AlN5Sc4 (No. 139), at p = 7.5 GPa by PBE => lattice parameter a 3.117 Å, unit cell dimension c 21.84 Å, density 4.334 g/cm^3, mean NN distance 2.128 Å, shortest N–X distance (X in the first shell) 2.058 Å, longest center-to-vertex distance in the N coordination polyhedron 2.278 Å
Ga9Pt2Y3 (No. 71), +1% (100) biaxial strain by PBE => lattice parameter a 4.187 Å, b-axis lattice constant 10.20 Å, unit cell dimension c 12.46 Å, density 8.017 g/cm^3, mean NN distance 2.707 Å, shortest Pt–X distance (X in the first shell) 2.576 Å
Ge2PbSi (No. 156) by PBEsol => lattice parameter a 4.141 Å, unit cell dimension c 13.94 Å, density 6.104 g/cm^3, mean NN distance 2.498 Å, shortest Si–X distance (X in the first shell) 2.396 Å, longest center-to-vertex distance in the Si coordination polyhedron 2.678 Å
Fe4AsP (P4mm), -1.2% biaxial strain in the (001) plane by PBEsol => lattice parameter a 3.449 Å, unit cell dimension c 5.741 Å, density 8.007 g/cm^3, mean NN distance 2.244 Å, shortest Fe–X distance (X in the first shell) 2.209 Å, longest center-to-vertex distance in the Fe coordination polyhedron 2.723 Å
RbVCl3 (P63/mmc), +0.75% biaxial strain in the (0001) plane by PBE => lattice parameter a 7.196 Å, unit cell dimension c 6.229 Å, density 2.886 g/cm^3, mean NN distance 2.714 Å, shortest Rb–X distance (X in the first shell) 3.601 Å, longest center-to-vertex distance in the Rb coordination polyhedron 3.818 Å [expt.: unstrained RbVCl3 (P63/mmc): a = 7.051, c = 5.985 Å (diffraction)]
Bi7Pt4Sb (No. 146) by PBEsol => lattice parameter a 9.387 Å, unit cell dimension c 11.74 Å, density 13.15 g/cm^3, mean NN distance 2.739 Å
In3Al5Sb8 (Cm), +1% biaxial strain in the (010) plane by PBEsol => lattice parameter a 29.40 Å, b-axis lattice constant 4.429 Å, unit cell dimension c 7.762 Å, density 4.793 g/cm^3, mean NN distance 2.703 Å, shortest Sb–X distance (X in the first shell) 2.664 Å
HfZrTi2O8 (C222), -0.75% biaxial strain in the (001) plane by PBEsol => lattice parameter a 5.450 Å, b-axis lattice constant 10.01 Å, unit cell dimension c 5.540 Å, density 5.422 g/cm^3, mean NN distance 1.975 Å, shortest Ti–X distance (X in the first shell) 1.960 Å
Al2InN5Sc2 (No. 166), +4.5% (0001) biaxial strain by PBEsol => lattice parameter a 3.215 Å, unit cell dimension c 37.06 Å, density 4.935 g/cm^3, mean NN distance 2.204 Å, shortest In–X distance (X in the first shell) 2.333 Å, longest center-to-vertex distance in the In coordination polyhedron 2.333 Å
6H-carborundum, starting from the P63mc structure by PBEsol => lattice parameter a 3.079 Å, unit cell dimension c 15.11 Å, density 3.221 g/cm^3, mean NN distance 1.885 Å, shortest distance between silicon and a neighbouring atom 1.884 Å [expt.: a = 3.09, c = 15.12 Å (6H), density 3210 kg/m³ (6H, 300 K)]
MoSeTe (No. 6), -0.8% (001) biaxial strain by rev-vdW-DF2 => lattice parameter a 5.862 Å, b-axis lattice constant 3.390 Å, unit cell dimension c 13.72 Å, density 7.367 g/cm^3, mean NN distance 2.600 Å, shortest Se–X distance (X in the first shell) 2.534 Å
BiKO6TaY (No. 99) by PBE+D3(BJ) => lattice parameter a 4.004 Å, unit cell dimension c 9.376 Å, density 6.781 g/cm^3, mean NN distance 2.164 Å
NbO6Pb2Sb (No. 38) by PBEsol => lattice parameter a 8.085 Å, b-axis lattice constant 6.109 Å, unit cell dimension c 6.318 Å, density 7.717 g/cm^3, mean NN distance 2.050 Å, shortest Nb–X distance (X in the first shell) 1.848 Å
Ag8AuIn2Sb (No. 38), +0.8% (001) biaxial strain by PBE => lattice parameter a 4.219 Å, b-axis lattice constant 6.204 Å, unit cell dimension c 18.00 Å, density 9.948 g/cm^3, mean NN distance 2.909 Å, shortest Sb–X distance (X in the first shell) 2.915 Å
Cl2HNaZn (No. 47) by PBE => lattice parameter a 3.451 Å, b-axis lattice constant 3.591 Å, unit cell dimension c 7.108 Å, density 3.021 g/cm^3, mean NN distance 2.331 Å, shortest Zn–X distance (X in the first shell) 1.726 Å
HfS2Se2Sn (No. 156), +3% (0001) biaxial strain by PBE+D3(BJ) => lattice parameter a 3.817 Å, unit cell dimension c 11.67 Å, density 5.855 g/cm^3, mean NN distance 2.638 Å, shortest S–X distance (X in the first shell) 2.569 Å, longest center-to-vertex distance in the S coordination polyhedron 2.631 Å
sodium hexafluoroindate (No. 225) by r2SCAN => lattice parameter a 8.403 Å, density 3.333 g/cm^3, mean NN distance 2.249 Å
cadmium metastannate (No. 12), -2.4% (100) biaxial strain by PBEsol => lattice parameter a 12.25 Å, b-axis lattice constant 3.179 Å, unit cell dimension c 7.163 Å, density 6.952 g/cm^3, mean NN distance 2.053 Å, shortest O–X distance (X in the first shell) 1.980 Å [expt.: unstrained CdSnO3 (perovskite type, Pnma): density 7.615 g/cm³ (X-ray cell volume)]
CoNi2RuSi8 (No. 10) by PBE => lattice parameter a 6.752 Å, b-axis lattice constant 3.828 Å, unit cell dimension c 6.766 Å, density 5.083 g/cm^3, mean NN distance 2.338 Å, angle β between the conventional lattice vectors a and c 110.3 °
CuPt-ordered AsIn2Sb, -1.6% (11-20) biaxial strain by PBEsol => lattice parameter a 4.421 Å, unit cell dimension c 21.53 Å, density 5.745 g/cm^3, mean NN distance 2.663 Å, shortest As–X distance (X in the first shell) 2.615 Å, longest center-to-vertex distance in the As coordination polyhedron 2.689 Å
CuKNa2O2 (No. 107) by PBEsol => lattice parameter a 4.378 Å, unit cell dimension c 10.54 Å, density 2.969 g/cm^3, mean NN distance 2.111 Å
Fe3Ni2 (No. 123) by PBE => lattice parameter a 2.500 Å, unit cell dimension c 18.25 Å, density 8.294 g/cm^3, mean NN distance 2.500 Å, shortest Ni–X distance (X in the first shell) 2.500 Å, longest center-to-vertex distance in the Ni coordination polyhedron 2.522 Å
AgRb5Te3 (No. 189), at p = 4 GPa by r2SCAN => lattice parameter a 9.251 Å, unit cell dimension c 4.481 Å, density 4.590 g/cm^3, mean NN distance 3.139 Å, shortest Te–X distance (X in the first shell) 2.742 Å, longest center-to-vertex distance in the Te coordination polyhedron 2.742 Å
InAlSb2 (R3m) by PBEsol => lattice parameter a 4.484 Å, unit cell dimension c 21.97 Å, density 5.017 g/cm^3, mean NN distance 2.707 Å